Calculated properties

We ran PBEsol on NbW2AgAl5 in C2, no. 5 (+0.5% biaxial strain in the (100) plane) (remark: doubtful: it relaxed to a cell whose proportions differ from the given one's by over 8%) and found that its calculated band gap is 0.00 eV.
When Cs2Cu2HfSe4 in P2, no. 3 (C222 order with 100% unlike pairs) is calculated with HSE12s, the calculated band gap is 2.84 eV.
We ran HSE06 on RuIn3 in P42/mnm, no. 136 and found that its calculated band gap is 0.57 eV.
When Cs5AuO2Se in P4/mmm, no. 123 (on the lattice of Cs5AuO2Te) is calculated with HSE06, the calculated band gap is 2.22 eV.
We ran HSE06 on InGa6N4Sb3 in Cm and found that its calculated band gap is 0.00 eV.
We ran sX-LDA on a two-dimensional crystal of Pb2SeTe and found that its calculated band gap is 1.18 eV.
We ran PBEsol+DMFT on Mn2Rh3Sb in P-3m1, no. 164 (+1.5% biaxial strain in the (0001) plane) and found that its calculated band gap is 0.00 eV.
When VW8 in I4/mmm, no. 139 (+1.8% shear strain between [100] and [001]) is calculated with r2SCAN, the calculated band gap is 0.00 eV.
We ran LDA on Ti3Nb2V2N7 in R3m and found that its calculated band gap is 0.00 eV.
When IrRhNi4Al6 in I4mm, no. 107 is calculated with HSEsol, the calculated band gap is 0.00 eV.
We ran r2SCAN on CsAg2AuS2 in C2/c, no. 15 (on the lattice of RbAg2AuS2) and found that its calculated band gap is 1.99 eV.
When indium monoarsenide in P63/mmc, no. 194 is calculated with SCAN, the calculated band gap is 0.00 eV. As measured, InAs (sphalerite, F-43m) has a band gap of 0.36 eV (at Γ).
When barium metatitanate in P21/m, no. 11 is calculated with r2SCAN, the calculated band gap is 4.18 eV. In the lab, BaTiO3 (tetragonal, P4mm) shows a band gap of 3.3 eV.
We ran HSE06 on TaW5Ti in Fmm2, no. 42 and found that its calculated band gap is 0.00 eV.
When FeCo6Ga3 in P21/m, no. 11 (-3% uniaxial strain along [100]) is calculated with HSE06, the calculated band gap is 0.00 eV.
When La6In2N in Fm-3m, no. 225 is calculated with LDA (VWN), the calculated band gap is 0.00 eV.
When PtNi3S6 in R-3, no. 148 (R-3 order with 12% unlike pairs) is calculated with HSE06, the calculated band gap is 0.00 eV.
We ran HSE06+D3(BJ) on C2H6Br2SSe in P21/c, no. 14 (at 1.5 GPa) and found that its calculated band gap is 3.40 eV.
We ran B3PW91 on Ca2Si3O8 in C2/m, no. 12 (+0.5% biaxial strain in the (001) plane) and found that its calculated band gap is 6.58 eV.
When wurtzite-kesterite Ag2ZnSiS4 (at 3 GPa) is calculated with PBEsol+D3, the calculated band gap is 1.99 eV. Measurements on Ag2ZnSiS4 (monoclinic, Pc) at ambient pressure find a band gap of 3.28 eV (direct).
When α-elemental nitrogen in Pa-3, no. 205 (-2.4% uniaxial strain along [110]) is calculated with DD-RSH-CAM, the calculated band gap is 14.87 eV. When N2 (Pa-3) is measured, the optical gap is 8.5 eV (film, 6 K, VUV absorption).
When SrPbMgH6 in P3m1, no. 156 (+2.4% shear strain between [0001] and [1-100]) is calculated with r2SCAN, the calculated band gap is 1.85 eV.
When Pd5AuCu8 in Amm2, no. 38 (at 2.5 GPa) is calculated with r2SCAN, the calculated band gap is 0.00 eV.
When Ni3AuSn2 in P3m1, no. 156 is calculated with HSE06, the calculated band gap is 0.00 eV.
We ran rev-vdW-DF2 on Pt5S8Se2 in P-3m1, no. 164 (at 1 GPa) and found that its calculated band gap is 0.00 eV.
When Pb2CdBr6 in P-31m, no. 162 (-1.5% uniaxial strain along [11-20]) is calculated with DSH, the calculated band gap is 4.39 eV.
When MnFeRhGe in F-43m, no. 216 (-2.4% biaxial strain in the (111) plane) is calculated with PBEsol+DMFT, the calculated band gap is 0.00 eV.
We ran PBEsol on Nb4VRh5 in P4/mmm, no. 123 (+1.5% biaxial strain in the (001) plane) and found that its calculated band gap is 0.00 eV.
When rhombohedral bismuth iron oxide (+2% biaxial strain in the (11-20) plane) is calculated with PBEsol, the calculated band gap is 0.92 eV.
We ran PBEsol on Sb5Ga3N4As4 in R3m, no. 160 (on the lattice of In5Ga3N4As4) and found that its calculated band gap is 0.00 eV.
When NiCu7 in I4/mmm, no. 139 is calculated with SG4, the calculated band gap is 0.00 eV.
When C8H8N4O2 in P21/c, no. 14 (at 1 GPa) is calculated with r2SCAN+D3(BJ)-ATM, the calculated band gap is 4.59 eV.